DFT results

DFT (PBEsol) predicts that a neutral O vacancy (VO) (next to 2 Hf) in ordered Zr0.5Hf0.5O2 (P-4m2) (referenced to the elemental phases, 24 atoms per supercell, biaxial ε_∥ = +1% in (001)) (remark: doubtful) has a formation energy of 6.3 eV.
DFT-LDA predicts that the (111) facet of disodium telluride (Fm-3m) (4.1 Å thick) has a surface energy of 0.3 J/m2.
PBE+D3(BJ) predicts that a nanosheet of gallium monosulfide (P-6m2) (2 layers thick) has a calculated smallest direct gap of 2.156 eV. In experiments on bulk GaS (P63/mmc), the smallest direct gap is 2.92 eV (modulated reflectance at room temperature).
r2SCAN meta-GGA gives a neutral interstitial O atom (O_i) in C15 NaPt2 (Fd-3m) (24-atom supercell) a density of states within about 0.4 eV of the Fermi level of 0.408 states/eV per atom.
LDA (VWN) gives the (110) facet of TiNbCN (P4/mmm) (8.7 Å thick) (remark: doubtful: it includes the strain energy of another functional's geometry) a surface energy of 1.8 J/m2.
SevenNet-0+D3(BJ) (machine-learned potential) gives P substituting for Se (PSe) (next to 3 Bi) in Bi3Sb3Se4Te5 (P1) (1 of 8 replaced) a substitution energy of 1.3 eV.
r2SCAN meta-GGA predicts that Mg2TiGeO6 (R3) has a mean electron effective mass of 1.58 m_e.
r2SCAN meta-GGA gives the (010) surface of Nb2W3 (Fmmm) (6.8 Å film) a density of states within about 0.2 eV of the Fermi level of 0.986 states/eV per atom.
MACE-MPA-0 (machine-learned potential) predicts that the (010) surface of ZrVSe4 (Pc) (6.3 Å film) has a surface energy of 0.4 J/m2.
DFT-LDA gives AgCu3O2 (R-3m) a calculated widest gap near the Fermi level of 0.737 eV and a calculated gap between filled and empty levels of 0.737 eV.
r2SCAN meta-GGA gives MoAg (P21/m) a density of states within about 0.4 eV of the Fermi level of 0.520 states/eV per atom.
r2SCAN+rVV10 predicts that the (11-20) surface of MgCdTe2 (R3m) (11.6 Å film) has an ionization energy of 5.8 eV.
DFT (PBE) predicts that neutral antisite Co on the B sublattice (CoB) (site 2 of 2) in FeCoB2 (Pmn21) (32-atom supercell) has a density of states within about 0.4 eV of the Fermi level of 0.717 states/eV per atom, a spin polarisation near the Fermi level of -39.12 %, a net spin moment of the cell of 12.31 μB and a largest spin moment on one atom of 1.551 μB.
DFT (PBE) gives the (110) facet of chromium disilicide (I4/mmm) (6.5 Å thick) (remark: doubtful) a work function of 4.2 eV. Measurements on CrSi2 (P6222) find a work function of 3.78 eV.
DFT (PBE) predicts that the (110) surface of Ti2CN (P4/mmm) (8.6 Å film) has a surface energy of 1.4 J/m2.
PET-OMat-S (machine-learned potential) gives LiZrSiP (P4/nmm) a shear modulus (Hill average) of 78.36 GPa, a Young's modulus (Hill average) of 183.9 GPa, an elastic constant C11 of 229.8 GPa, an elastic constant C12 of 48.48 GPa, an elastic constant C13 of 48.74 GPa and an elastic constant C33 of 125.3 GPa.
DFT (PBE) predicts that the (110) facet of CsCl-type caesium iodide (Pm-3m) (13.2 Å thick) has a surface energy of 0.1 J/m2.
DFT-LDA predicts that a nanosheet of NbSTe (R3m) (2 layers thick) has a density of states within about 0.2 eV of the Fermi level of 0.868 states/eV per atom.
PET-MAD-S 1.6 (machine-learned potential) gives In3GaAs2Sb2 (P3m1) (remark: doubtful: the cell and its end members may not have kept one structure) an energy of mixing from Ga2AsSb and In2AsSb in the P3m1 structure of -4.894 meV/atom.
PET-OMat-S (machine-learned potential) predicts that Ti2PtNiSi2 (Pmn21) has a formation energy of -0.9 eV/atom.
DFT (PBE) predicts that HfNbTa6Si8 (Amm2) has a density of 10.06 g/cm³, a mean distance to the nearest neighbour of 2.672 Å, a lattice constant a of 8.087 Å, a lattice constant b of 6.508 Å, a lattice constant c of 9.917 Å and a mean distance from Nb to its 12 nearest neighbours of 2.877 Å.
PBEsol+D3(BJ) gives body-centered cubic elemental rubidium a density of states within about 0.4 eV of the Fermi level of 0.881 states/eV per atom, a Drude plasma energy (mean over directions) of 3.908 eV and a resistivity times mean free path, ρλ (mean over directions) of 23.40 10⁻¹⁶ Ω m². In the lab, it shows a plasma energy of 3.65 eV (from optical plasma edge, core polarisation neglected).
MACE-MPA-0 (machine-learned potential) gives Mn substituting for Zr in ZrTa2C3 (P-3m1) (1 in 4) a substitution energy of 3.2 eV.
GW (G₀W₀@PBEsol) predicts that In2BiGaO6 (R3) has a calculated band gap of 2.5 eV.